Crystal; Space group; Case; Functional; Remark; Result; experiment
Sb2B2P3As; P3m1, no. 156; on the lattice of Al2B2P3As; DFT (r2SCAN); -; "mean distance to the nearest neighbour 2.140 Å; mean distance from the Sb site to its 4 nearest neighbours 2.518 Å"; -
IrAl; P2_13, no. 198; -; MS2; doubtful: it includes the strain energy of another functional's geometry; energy of formation -0.78 eV per atom; IrAl (Pm-3m): formation enthalpy = -185 kJ/mol (give or take 0.018, by direct synthesis calorimetry)
TaWSSe3; P-3m1, no. 164; at 8 GPa; LDA (VWN); -; density of states within about 0.4 eV of the Fermi level 0.357 states/eV per atom; -
AuSnSb; P2_13, no. 198; -; DFT (PBEsol); -; density of states within about 0.4 eV of the Fermi level 0.413 states/eV per atom; -
CdI2-type SiS2; P-3m1; -; vdW-DF2; -; mean electron mass 0.41 electron masses; -
BeTe; F-43m; -; r2SCANh; -; computed smallest direct gap 4.583 eV; smallest direct gap = 4.2 eV
D022 vanadium trialuminide; -; -; DFT (PBEsol); -; volume 14.4 Å³ per atom; -
MoV2Te4; C2/m, no. 12; -; DFT (PBEsol); doubtful; "density 7.466 g/cm³; mean distance to the nearest neighbour 2.690 Å; lattice constant a 13.10 Å; lattice constant b 4.090 Å; lattice constant c 6.934 Å; β of the conventional cell 122.0 °"; -